Q: What does PBEsol give for Fe7Co (space group P2/m) (-3% uniaxial strain along [010])?
A: The computed Eg is 0.0 eV.

Task: estimate the MACE-MPA-0 (machine-learned potential) result for zinc-blende HgSe (space group F-43m).
Answer: polycrystalline shear modulus in the Voigt-Reuss-Hill approximation 13.29 GPa, VRH-averaged elastic modulus E 35.90 GPa, elastic tensor component C11 48.87 GPa, elastic tensor component C12 35.49 GPa, elastic tensor component C44 20.99 GPa and Poisson's ratio (Voigt–Reuss–Hill average) 0.350
In experiments on it, the shear modulus is 14.8 GPa (isotropic average of measured elastic constants), the C11 is 62.2 GPa (ultrasonic wave velocities), the C12 is 51 GPa (single crystal), the C44 is 22 GPa (single crystal, 298 K) and the Poisson's ratio is 0.361 (isotropic average of measured elastic constants).

Q: What does PBEsol give for CoSe (space group P6_3/mmc) (at 6 GPa)?
A: The ΔV/V is -3.461 %.

Task: estimate the PBEsol result for Sr2RuSnO6 (space group P4/mmm) (remark: doubtful).
Answer: V/N 13 Å³ per atom